Simulation summary

| Crystal | Symmetry | Functional | Result | measured |
|---|---|---|---|---|
| NaSrGaF6 | P2_12_12_1, No. 19 | HSE06 | calculated Eg (direct) 8.58 eV | - |
| CsLiCdTe2 | I-4m2, No. 119 | r2SCAN+rVV10 | calculated Eg (direct) 2.08 eV | - |
| Ba(OH)2 | P21/c | HSE06 | calculated Eg (direct) 6.44 eV | - |
| Ca3SbN | Pm-3m, No. 221 | HSE06 | calculated Eg (direct) 1.10 eV; calculated density 3.73 g/cm^3; signed distance to the hull of all other phases (positive above) -144 meV per atom | - |
| Zn5SeS4 | I-4m2, No. 119 | HSE06 | calculated Eg (direct) 2.96 eV; calculated SOC-corrected band gap 2.88 eV; calculated density 4.31 g/cm^3; signed distance to the hull of all other phases (positive above) 6 meV per atom | - |
| CdZnSeS | R3m, No. 160 | HSE06 | calculated Eg (direct) 1.63 eV; calculated density 4.94 g/cm^3; signed distance to the hull of all other phases (positive above) 81 meV per atom | Cd0.5Zn0.5S0.5Se0.5 (wurtzite, P63mc): band gap = 2.43 eV (film, 300 K, optical transmission) |
| stannite Ag2CdGeSe4 | - | HSE06 | calculated Eg (direct) 0.88 eV | - |
| CsIn5S8 | C2/m, No. 12 | HSE06 | calculated Eg (direct) 2.46 eV | - |